Computed values

Task: estimate the r2SCAN result for PbSn₃(001) surface in P-4m2.
Answer: surface energy σ 0.51 J/m2

Q: What does r2SCAN give for Hf₃TaRu₄(110) surface in Im-3m?
A: The surface energy σ is 2.30 J/m2.

In the lab, CuSe (P63/mmc) shows a volume of 19.31 Å³/atom (diffraction).
Q: What does PBEsol give for beta-copper(II) selenide?
A: The average volume per atom is 19.0 Å³ per atom.

Q: What does r2SCAN give for the (101) surface of AuTl5Bi2 in C2/c (remark: on (101), C next to Tl, H to Au)?
A: The r2SCAN E_act for surface dissociation of CH₄ (gas-phase initial state) is 2.635 eV and the TS energy for CH₄ bond scission calculated with the r2SCAN meta-GGA is 2.64 eV.

Task: estimate the r2SCAN result for the (-211) surface of La13Ga2 in P-1.
Answer: surface energy σ 0.73 J/m2

Q: What does r2SCAN+rVV10 give for PtIrTe₃ in R-3m?
A: The modulus of rigidity (G) is 28 GPa and the modulus of elasticity is 74 GPa.

In the lab, YBO3 (monoclinic pseudo-vaterite, C2/c) shows a bulk modulus of 164 GPa (high-pressure powder XRD).
Q: What does r2SCAN give for yttrium borate in Cmcm?
A: The bulk modulus B_0 is 176 GPa.

Q: What does HSE06 give for zinc blende gallium nitride?
A: The valence-band N_v*K* at the HSE06 level is 4.0, the smallest eigenvalue of the HSE06 hole effective mass tensor is 0.96 m_e, the maximum effective mass of holes over all directions with the HSE06 hybrid functional is 0.96 m_e, the HSE06 minimum direct VB1–VB2 splitting near the VBM is 0.00 eV, the assured N_v*K* for holes (HSE06) is 4.0 and the assured m*_DOS,h (HSE06) is 2.42 m_e.

Task: estimate the band alignment (HSE06, as a correction to r2SCAN) result for Zn₃Mo₂O₉(101) surface in P2₁/m (remark: about 1.2 eV less on a face of like energy).
Answer: HSE06 conduction band offset relative to cubic SiC 1.09 eV and min(CBO, VBO) vs. cubic SiC (HSE06, most stable face) 1.09 eV

Task: estimate the r2SCAN result for Fe₇Al in I4/mmm (remark: 29% if the elements aren't told apart).
Answer: Wulff area fraction of the main facet family 18 %

Task: estimate the r2SCAN result for NaCaPt₂Ge(110) surface in C2.
Answer: surface energy σ 0.97 J/m2

Q: What does r2SCAN+rVV10 give for InSnBi(302) surface in Pnma?
A: The surface energy σ is 0.48 J/m2.

Q: What does r2SCAN give for the (51-1) surface of NiCu4Al5 in C2/m (no spin)?
A: The vacuum work function is 4.67 eV.

Q: What does r2SCAN give for the (001) surface of Rh4Al13 in C2/m?
A: The surface energy σ is 1.34 J/m2.

Q: What does r2SCAN give for Zr₄InN₂(023) surface in Cmcm?
A: The vacuum work function is 3.42 eV.

Q: What does r2SCAN give for HfAl₇ in Fm-3m?
A: The ρ_calc is 4.60 g/cm^3, the energy above the convex hull of competing phases is 72 meV atom⁻¹, the cohesive energy of the solid is 4.10 eV/atom and the electronic density of states at the Fermi level N(E_F) is 0.50 per eV per atom.

Q: What does r2SCAN give for PrAgSn(0001) surface in P6₃mc?
A: The surface energy σ is 1.11 J/m2.

Task: estimate the r2SCAN+D4 result for hexagonal GST124.
Answer: bulk modulus B_0 31 GPa

Q: What does r2SCAN give for La₂AgSi₃ in Fmmm?
A: The ΔH_f is -0.74 eV/atom.

Task: estimate the r2SCAN result for the neutral lithium vacancy in marcasite lithium superoxide (Li-rich limit).
Answer: formation energy E_f 3.72 eV

Q: What does r2SCAN give for Ti₃W₂MoB₄ in Amm2?
A: The bulk modulus B_0 is 265 GPa.

Q: What does r2SCAN give for V₇₂CrGe₂₃N₂₄ in Fmm2 (remark: the magnetic order is undecided)?
A: The max. atomic moment is 2.03 Bohr magnetons, the J_s is 0.01 T and the abs(P(E_F)) is 4 %.

Task: estimate the r2SCAN+U result for Mg₂MnF₆ in P-31m.
Answer: computed energy band gap 5.05 eV

Q: What does r2SCAN+rVV10 give for TaCu(001) surface in P4/nmm?
A: The vacuum work function is 3.84 eV.

Task: estimate the a hydrogen-like model (on r2SCAN's band mass) result for Te on Sn's site in Ca6Sn2O in Fm-3m (remark: a hydrogen-like estimate).
Answer: E_C − E_D (DD-RSH-CAM) 0.00 eV and deepest defect level from the nearest band edge (DD-RSH-CAM) 0.01 eV

Task: estimate the r2SCAN result for AuBe₈Sn₃Si₄As₁₆ in I-4.
Answer: computed energy band gap 0.00 eV

Q: What does the study of adsorption in HSE06 (starting from r2SCAN's structures) give for the (10-2) surface of La2FeO5 in P21/c?
A: The adsorption energy E_ads of OH calculated with the HSE06 hybrid functional is 1.69 eV.

Q: What does r2SCAN give for W₇Mo₂₄Pt(211) surface in Fm-3m?
A: The surface energy σ is 3.21 J/m2.

Q: What does r2SCAN+rVV10 give for MgAuIn in F-43m?
A: The computed energy band gap is 0.00 eV.

Task: estimate the r2SCAN result for SrMgH4 in Cmc21.
Answer: average volume per atom 12.4 Å³ per atom

Task: estimate the r2SCAN result for Nb₂TcOs(211) surface in Fm-3m.
Answer: surface energy σ 2.77 J/m2

In experiments on In0.5Ga0.5N (alloy, wurtzite, P63mc), the band gap is 1.75 eV (film, 295 K, optical absorption).
Q: What does HSE06 give for InGaN₂ in Pmc2₁?
A: The computed energy band gap is 1.59 eV.